Computed values

SrVBi2 (I4/mmm), -1.5% biaxial strain in the (001) plane; PBEsol; volume: 28.6 Å³/atom
ordered Sn0.4Si0.6C (R3m), +1% biaxial strain in the (10-10) plane; MACE-MPA-0 (machine-learned potential); volume: 13.0 Å³/atom
Zr2NbCN2 (Cm), Cm order with 67% unlike pairs; r2SCAN; volume: 12.8 Å³/atom
rubidium gold selenide RbAu3Se2 (P-3m1); WC; volume: 27.9 Å³/atom [measured: volume = 28.17 Å³/atom (diffraction)]
ordered Ba0.5Sr0.5NbO3 (P4/mmm), -1.5% biaxial strain in the (001) plane; PBEsol; volume: 13.0 Å³/atom
cubic perovskite BaZrO3, -1.6% uniaxial strain along [110]; PBEsol; volume: 14.6 Å³/atom [measured: unstrained BaZrO3 (Pm-3m): volume = 14.73 Å³/atom (diffraction)]
yttrium gallium oxide Y3GaO6 (Cmc21), -0.5% uniaxial strain along [001]; PBEsol; volume: 13.0 Å³/atom
Cs4BiNbBr12 (R-3m); PET-OMat-S (machine-learned potential); volume: 41.9 Å³/atom